With LDA, we obtain for MnNiS2 [#123] a calculated band gap of 0.00 eV. With LDA, we obtain for hexagonal yttrium oxysulfide (ε_biax = +2% in the (11-20) plane, all other strains zero) a calculated band gap of 2.61 eV. As measured, unstrained Y2O2S (P-3m1) has a band gap of 4.6 eV. With GFN1-xTB (tight binding), we obtain for wurtzite Si0.5Ge0.5 [#186] (biaxially strained by +1.6% in the (10-10) plane) a calculated band gap of 0.30 eV. Measurements on Si0.5Ge0.5 (alloy, amorphous) find an optical gap of 1.45 eV (film, hydrogenated a-Si,Ge:H, about 50 at.% Ge, glow discharge, Tauc plot). Calculations on LiZnPO4 (lithium zinc phosphate) [#82] (+2% [001] uniaxial strain, lateral dimensions fixed) with PBE yield a calculated band gap of 4.23 eV. With GW (G0W0 from PBE), we obtain for Al2GaInN4 [#156] (under uniaxial strain of +3% in the [0001] direction) a calculated band gap of 1.74 eV. Calculations on PdNi3 [Fm-3m] (at 12 GPa) with PBEsol yield a calculated band gap of 0.00 eV. With HSE06@PBE, we obtain for h-BN-type magnesium oxide a calculated band gap of 4.87 eV. When MgO (rock-salt, Fm-3m) is measured, the band gap is 7.8 eV (approximate). With PBE, we obtain for MgCr2O4 [Cmc21] (-0.5% uniaxial strain along [001]) a calculated band gap of 1.50 eV. When MgCr2O4 (Fd-3m) is measured, the band gap is 2.98 eV (nanostructure). With PBE, we obtain for MgSnN2 (magnesium tin nitride) [#160] a calculated band gap of 0.00 eV. Experiment gives MgSnN2 (alloy, Fm-3m) a band gap of 2.3 eV. With HSE06, we obtain for orthorhombic germanium monosulfide (2 GPa) a calculated band gap of 1.13 eV. As measured, GeS (Pnma) at ambient pressure has a band gap of 1.8 eV (300 K). With PBE0@PBE, we obtain for Pb2SbBr [P3m1] (+1.5% biaxial strain in the (0001) plane) a calculated band gap of 1.14 eV. With PBEsol, we obtain for TiO2 [Pnma] a calculated band gap of 3.09 eV. Experimentally, TiO2 (anatase, I41/amd) has a band gap of 3.23 eV. With HSE06@PBE, we obtain for Ba3SrO4 [Pm-3m] a calculated band gap of 3.63 eV. With rSCAN, we obtain for ordered W0.625Mo0.375 [#3] (8 GPa) a calculated band gap of 0.00 eV. With PBE, we obtain for ordered Na0.5Li0.5C [#44] a calculated band gap of 3.48 eV. With rVV10, we obtain for Ge2SSe2Sn2Te [#6] a calculated band gap of 0.47 eV. Calculations on HfO8SiZr2 [#38] with LAK yield a calculated band gap of 4.23 eV. With MS2, we obtain for ZrGeO4 [Cmmm] a calculated band gap of 1.72 eV. With r2SCAN, we obtain for Ge5Si [#44] (biaxially strained by +0.75% in the (001) plane) a calculated band gap of 0.56 eV. Calculations on LiNaNbO6Ta [#146] with SCAN yield a calculated band gap of 3.72 eV. With HSEsol, we obtain for Cu2H2OS [#6] (biaxially strained by +0.8% in the (001) plane) a calculated band gap of 1.31 eV. With vdW-DF2, we obtain for ZnCu [P4mm] (on the lattice of MgCu) a calculated band gap of 0.00 eV. As measured, unstrained ZnCu (Pm-3m) has a band gap of 0 eV (metallic, no gap). With HSE06, we obtain for BaCaO4Ru [#107] a calculated band gap of 0.00 eV. With HSE06, we obtain for a 2D form of SSeW a calculated band gap of 2.38 eV. Calculations on CoFe7Ni6 [#123] with PBEsol yield a calculated band gap of 0.00 eV. With HSE06, we obtain for Cs2F6HgMo [#225] a calculated band gap of 0.00 eV. With HSE06@PBE, we obtain for Al2HfO6Pb [#123] a calculated band gap of 3.52 eV. Calculations on Al3N8Ta3 [#174] (15 GPa) with HSE06@PBE yield a calculated band gap of 2.02 eV. Calculations on 3C-silicon carbide with PW91 yield a calculated band gap of 1.41 eV. In experiments on it, the band gap is 2.39 eV (3C, 298 K). With PBE+D3(BJ), we obtain for S2Se2TaW [#156] a calculated band gap of 0.00 eV. Calculations on Al2GaP3 [#44] (keeping the GaAl2As3 lattice) with HSE06@PBE yield a calculated band gap of 2.29 eV. Calculations on Al3CoNi2 [#123] (biaxially strained by -1% in the (001) plane) with LDA yield a calculated band gap of 0.00 eV.